First-principles data

HSE06 run on SnSi4C5 (space group P3m1), -3.6% biaxial strain in the (0001) plane, other dimensions held finished: calculated band gap = 1.03 eV
PBE run on cubic ZrO2 (space group Fm-3m, no. 225), at a pressure of 2 GPa finished: lowest optical phonon at the zone centre (negative if imaginary) = 229.5 cm⁻¹
PET-OMAD-S (machine-learned potential) run on SC16 GaAs (space group Pa-3, no. 205) finished: volume = 20.9 Å³/atom; vs experimental value: GaAs (F-43m): volume 22.59 Å³/atom (diffraction)
vdW-DF-cx run on orthorhombic indium gallium antimonide In2GaSb3 (space group Imm2, no. 44), +3.6% strain applied along the [100] axis finished: volume = 34.0 Å³/atom
MACE-MPA-0 (machine-learned potential) run on 2H-Si0.5Ge0.5, under biaxial strain of +2.4% in the (0001) plane finished: energy relative to the unstrained cell = 13.01 meV/atom, mean in-plane stress, positive in tension = 3.779 GPa
PBE run on tetragonal Lu-Mn-In compound Lu2MnIn8 (space group P4/mmm, no. 123) finished: largest spin moment on one atom = 3.180 μB
PET-OMat-S (machine-learned potential) run on orthorhombic Sn2Pb6Se3Te5 (space group Amm2, no. 38) finished: lowest optical phonon at the zone centre (negative if imaginary) = -33.85 cm⁻¹
RPBE run on tetragonal ordered InAs0.5Sb0.5 (space group P-4m2, no. 115), at a pressure of 4.5 GPa finished: lowest optical phonon at the zone centre (negative if imaginary) = 33.36 cm⁻¹
LDA run on orthorhombic titanium molybdenum phosphide TiMoP (space group Pmn21, no. 31), under biaxial strain of -1.2% in the (001) plane finished: density of states within about 0.4 eV of the Fermi level = 0.577 states/eV per atom
rev-vdW-DF2 run on monoclinic ordered MoS1.5Se0.5 (space group P21/m, no. 11) finished: volume = 18.6 Å³/atom
r2SCAN+D3(BJ)-ATM run on orthorhombic PAsO4 (space group Cmcm, no. 63) finished: hole mass (harmonic mean over directions) = 0.579 m_e, shear modulus (Hill average) = 49.72 GPa, Young's modulus (Hill average) = 125.7 GPa
PBE run on NaCu3O2 (space group R-3m) finished: calculated smallest direct gap = 1.324 eV
HSE06@PBE run on orthorhombic magnesium zirconium oxide MgZr2O5 (space group Cmcm, no. 63) finished: calculated band gap = 6.42 eV
PBEsol run on fluorite TiO2 (space group Fm-3m) (remark: doubtful) finished: lowest optical phonon at the zone centre (negative if imaginary) = 82.19 cm⁻¹
GW (G0W0 from PBE) run on galena (PbS), +0.75% strain applied along the [001] axis finished: calculated smallest direct gap = 0.648 eV; vs experimental value: unstrained PbS (rocksalt, Fm-3m): smallest direct gap 0.41 eV (300 K, direct)
PBEsol run on 4H-ZnS (space group P63mc, no. 186) finished: static dielectric constant = 8.9; vs experimental value: ZnS (sphalerite, F-43m): static permittivity 8.32 (single crystal, clamped (constant strain))
AM05 run on hexagonal lithium lead germanide LiPbGe (space group P63/mmc, no. 194) finished: volume = 22.1 Å³/atom
revPBE run on Sc2InAl2N5 (space group C2/m) (remark: doubtful: it includes the strain energy of another functional's geometry) finished: formation energy = -0.91 eV/atom
PBEsol run on trigonal lithium gallium sulfide LiGaS2 (space group P-3m1, no. 164) finished: lowest optical phonon at the zone centre (negative if imaginary) = 149.4 cm⁻¹, mean electronic relative permittivity = 7.466, long-wavelength refractive index (mean over directions) = 2.732, birefringence (extraordinary less ordinary index) = -0.259
PBEsol run on trigonal ordered ZnS0.5Se0.5 (space group P3m1, no. 156), under biaxial strain of +2% in the (0001) plane finished: energy relative to the unstrained cell = 6.650 meV/atom, mean in-plane stress, positive in tension = 2.661 GPa
PBE run on monoclinic Hg2BaSi2Se7 (space group Pc, no. 7), under biaxial strain of +2% in the (001) plane finished: mean electron effective mass = 0.33 m_e
rev-vdW-DF2 run on orthorhombic CrTeO6 (space group Pmn21, no. 31), with the lattice vectors of MoTeO6 (remark: doubtful) finished: mean distance to the nearest neighbour = 1.791 Å, mean distance from the Cr site to its 5 nearest neighbours = 1.844 Å
PBEsol run on rhombohedral calcium cobalt tin oxide CaCo2SnO6 (space group R32, no. 155) finished: lattice constant a = 5.263 Å, lattice constant c = 12.25 Å, density = 6.317 g/cm³, mean distance to the nearest neighbour = 1.940 Å
LDA (VWN) run on copper bromide CuBr, sheet (remark: doubtful) finished: hole mass (harmonic mean over directions) = 1.396 m_e